Y$_{3}$Sc$_{4}$N$_{7}$ [#166] (R-3m order with 43% unlike pairs) was studied in TPSS (remark: doubtful: it includes the strain energy of another functional's geometry), where its energy relative to the R3m ordering equals -1.355 meV per atom. LaScPb [#139] was studied in PET-OMAD-S (machine-learned potential) (remark: without LO-TO splitting), where its highest-frequency Γ mode without LO–TO splitting equals 192 cm-1. Within DFT (PBE), α-potassium acid fluoride [#140] (+0.75% uniaxial strain along [100]) is found to have a volume per atom of 14.3 A^3/atom. As measured, unstrained KHF2 (I4/mcm) has a volume of 13.68 Å³/atom (diffraction). Within DFT-LDA, GeSiN2O [Cm] is found to have an a-axis length of 5.600 angstrom, a b-axis lattice constant of 9.042 angstrom, a unit-cell parameter c of 4.960 angstrom, a crystal density of 3.828 g/cm³, a mean NN distance of 1.700 angstrom and a lattice parameter β (conventional cell) of 90.50 °. Within DFT-LDA, PdCoOSe [R3m] (+1.5% uniaxial strain along [0001]) is found to have a near-Fermi-level density of states (DOS, window half-width ≈ 0.2 eV) of 0.787 states/eV per atom and an average electron speed at the Fermi level of 1.889 10⁵ m/s. Within DFT-LDA, SrCaHf$_{2}$O$_{6}$ [#121] (-2.4% biaxial strain in the (001) plane) is found to have a volume per atom of 12.3 A^3/atom. LiFeP [#129] (-1.5% uniaxial strain along [001]) was studied in r2SCAN meta-GGA, where its volume per atom equals 13.0 A^3/atom. Within DFT-LDA, cubic CsO$_{4}$Cl (+1% uniaxial strain along [110], other dimensions held) is found to have a theoretical min. direct gap of 5.413 eV. Eu$_{3}$CoO$_{4}$ [#221] was studied in MACE-MPA-0 (machine-learned potential), where its volume per atom equals 14.9 A^3/atom. Within DFT (PBEsol), gadolinium orthoaluminate [#167] is found to have a volume per atom of 10.2 A^3/atom. When GdAlO3 (Pnma) is measured, the volume is 10.38 Å³/atom (295 K, diffraction). Y$_{6}$ScGaN$_{8}$ [#12] was studied in SevenNet-l3i5 (machine-learned potential), where its lowest zone-center optical phonon frequency (negative if imaginary) equals 24.53 cm-1. Within GW (G0W0 from PBE), ordered WS$_{0.5}$Se$_{1.5}$ [#10] (+2% biaxial strain in the (001) plane) is found to have a theoretical min. direct gap of 1.629 eV. Ta$_{2}$WC$_{3}$ [#12] was studied in DFT (PBE), where its near-Fermi-level density of states (DOS, window half-width ≈ 0.4 eV) equals 0.357 states/eV per atom. Within PBE+D3, PbZn$_{3}$Se$_{2}$Te$_{2}$ [#8] (+1.2% biaxial strain in the (010) plane) is found to have a volume per atom of 29.5 A^3/atom. MgCuO2 [Pmc2_1] was studied in DFT (PBEsol), where its crystal density equals 4.287 g/cm³, its mean NN distance equals 1.953 angstrom, its a-axis length equals 3.312 angstrom, its b-axis lattice constant equals 5.565 angstrom, its unit-cell parameter c equals 5.037 angstrom and its ⟨d$_{NN}$⟩ (Cu site, 4-fold coordination) equals 1.958 angstrom. Sn$_{4}$C$_{3}$Ge [#156] was studied in rev-vdW-DF2, where its volume per atom equals 19.0 A^3/atom. Within DFT (PBEsol), RuIrGe [P63/mmc] is found to have a formation energy from the elements of 0.01 eV/atom. BaNi$_{2}$Al$_{9}$ [#191] was studied in DFT (PBE), where its volume per atom equals 18.1 A^3/atom. hexagonal hafnium diboride (-3% uniaxial strain along [0001]) was studied in DFT (PBEsol), where its a-axis length equals 3.146 angstrom, its unit-cell parameter c equals 3.346 angstrom, its crystal density equals 11.59 g/cm³, its mean NN distance equals 2.034 angstrom, its min. B–1NN distance equals 1.816 angstrom and its longest B bond length in the first coordination shell equals 1.816 angstrom. As measured, unstrained HfB2 (ZrB2 type, hexagonal, P6/mmm) has a = 3.141, c = 3.47 Å (X-ray diffraction). As measured, unstrained HfB2 (hexagonal, P6/mmm) has a density of 11.2 g/cm³ (theoretical density). HfGeSi$_{2}$O$_{8}$ [#1] was studied in DFT (PBEsol) (remark: doubtful), where its direction-averaged hole mass m$_{h}$ (harmonic mean) equals 3.396 m0. V3BiSb [R-3m] (+1% biaxial strain in the (0001) plane) was studied in r2SCAN meta-GGA, where its strain along the (0001) plane normal equals -0.744 %. Ca$_{3}$PbF$_{8}$ [#65] (+1.5% biaxial strain in the (001) plane) was studied in DFT (PBE), where its a-axis length equals 8.092 angstrom, its b-axis lattice constant equals 11.50 angstrom, its unit-cell parameter c equals 3.917 angstrom, its crystal density equals 4.369 g/cm³, its mean NN distance equals 2.412 angstrom and its min. Pb–1NN distance equals 2.531 angstrom. cadmium silicon diphosphide [#160] was studied in DFT (PBEsol), where its crystal density equals 3.912 g/cm³, its mean NN distance equals 2.294 angstrom, its a-axis length equals 3.905 angstrom, its unit-cell parameter c equals 19.52 angstrom and its ⟨d$_{NN}$⟩ (Si site, 4-fold coordination) equals 2.349 angstrom. As measured, CdSiP2 (chalcopyrite, I-42d) has a density of 4 g/cm³. ordered Mg$_{0.75}$Zn$_{0.25}$O [#123] (-3% uniaxial strain along [001]) was studied in DFT-LDA, where its average transverse strain equals 0.867 %. Sr$_{2}$TiMoS$_{6}$ [#87] was studied in DFT (PBE), where its volume per atom equals 21.3 A^3/atom. Within DFT (PBEsol), ScYLu$_{2}$O$_{6}$ [#155] is found to have a crystal density of 7.287 g/cm³ and a mean NN distance of 2.076 angstrom. Within DFT (PBEsol), Mg$_{2}$ZnO$_{3}$ [#71] (-2.4% biaxial strain in the (010) plane, other dimensions held) is found to have a mean NN distance of 2.057 angstrom, a min. Zn–1NN distance of 2.092 angstrom and a longest Zn bond length in the first coordination shell of 2.114 angstrom. Within rigid-ion Morse (force field), TiSiO4 [Cmmm] (+1% uniaxial strain along [001]) is found to have a volume per atom of 9.4 A^3/atom. Within rev-vdW-DF2, HfNbTi2O8 [Pmmm] (at 4 GPa) is found to have a near-Fermi-level density of states (DOS, window half-width ≈ 0.4 eV) of 0.391 states/eV per atom. Sr$_{3}$HfTi$_{2}$O$_{9}$ [#123] (at 8 GPa) was studied in r2SCAN meta-GGA, where its theoretical energy band gap equals 2.35 eV. Within DFT (PBEsol), V$_{2}$TaCrC$_{4}$ [#12] is found to have a ⟨d$_{NN}$⟩ (Cr site, 6-fold coordination) of 2.092 angstrom. CdSnPSb [R3m] (at 6 GPa) was studied in PW91, where its volume per atom equals 28.6 A^3/atom.